When WTa2B2 (P4/mbm, no. 127) is calculated with PET-OMAD, Reuss's bound at 300 K (on a structure that the potential relaxed and DFT didn't), the Reuss bulk modulus at 300 K from a machine-learning interatomic potential is 268 GPa.
When Sn3AlNb2Zr3 (P63/mcm, no. 193) is calculated with a learned potential, Reuss's bound at 300 K, on a structure that the potential relaxed and DFT didn't, the Reuss bulk modulus at 300 K from a machine-learning interatomic potential is 129.7 GPa.
We ran PET-OMat, Reuss's bound at 300 K (on a structure that the potential relaxed and DFT didn't) on Dy2Si2As (P63/mmc, no. 194) and found that its Reuss bulk modulus at 300 K from a machine-learning interatomic potential is 83 GPa.
When elpasolite VKCs2F6 is calculated with PET-OMat, Reuss's bound at 300 K (on a structure that the potential relaxed and DFT didn't), the Reuss bulk modulus at 300 K from a machine-learning interatomic potential is 29 GPa.
We ran PET-OMat, Reuss's bound at 300 K (on a structure that the potential relaxed and DFT didn't) on PrBr (P63/mmc, no. 194) and found that its Reuss bulk modulus at 300 K from a machine-learning interatomic potential is 37 GPa.
We ran PET-OMAD, Reuss's bound at 300 K (on a structure that the potential relaxed and DFT didn't) on SnNb3B4 (P-6m2, no. 187) and found that its Reuss bulk modulus at 300 K from a machine-learning interatomic potential is 179 GPa.
We ran a learned potential, Reuss's bound at 300 K, on a structure that the potential relaxed and DFT didn't on Ni6Co6CaB6 (R-3m, no. 166) and found that its Reuss bulk modulus at 300 K from a machine-learning interatomic potential is 191.6 GPa.
When NiTi2Zr3Sb3 (P63/mcm, no. 193) is calculated with a learned potential, Reuss's bound at 300 K, on a structure that the potential relaxed and DFT didn't, the Reuss bulk modulus at 300 K from a machine-learning interatomic potential is 124.8 GPa.
When aluminum tantalate (C2/m, no. 12) is calculated with a learned potential, Reuss's bound at 300 K, on a structure that the potential relaxed and DFT didn't, the Reuss bulk modulus at 300 K from a machine-learning interatomic potential is 200.7 GPa.
When Nd4N3H (Pm-3m, no. 221) is calculated with a learned potential, Reuss's bound at 300 K, on a structure that the potential relaxed and DFT didn't, the Reuss bulk modulus at 300 K from a machine-learning interatomic potential is 120.8 GPa.
We ran a learned potential, Reuss's bound at 300 K, on a structure that the potential relaxed and DFT didn't on PdNa2C2 (P-3m1, no. 164) and found that its Reuss bulk modulus at 300 K from a machine-learning interatomic potential is 31.4 GPa.
When PrN2 (I4/mmm) is calculated with a learned potential, Reuss's bound at 300 K, on a structure that the potential relaxed and DFT didn't, the Reuss bulk modulus at 300 K from a machine-learning interatomic potential is 130.8 GPa.
When BeNi3Mg2 (R-3m, no. 166) is calculated with a learned potential, Reuss's bound at 300 K, on a structure that the potential relaxed and DFT didn't, the Reuss bulk modulus at 300 K from a machine-learning interatomic potential is 108.5 GPa.
When InNi2Lu (Fm-3m, no. 225) is calculated with a learned potential, Reuss's bound at 300 K, on a structure that the potential relaxed and DFT didn't, the Reuss bulk modulus at 300 K from a machine-learning interatomic potential is 112.2 GPa.
We ran a learned potential, Reuss's bound at 300 K, on a structure that the potential relaxed and DFT didn't on skutterudite Os4LaP12 and found that its Reuss bulk modulus at 300 K from a machine-learning interatomic potential is 186.1 GPa. Measurements on it find a bulk modulus of 190 GPa (powder, high-pressure synchrotron XRD).
When PbNi2Sc (Fm-3m, no. 225) is calculated with PET-OMAD, Reuss's bound at 300 K (on a structure that the potential relaxed and DFT didn't), the Reuss bulk modulus at 300 K from a machine-learning interatomic potential is 115 GPa.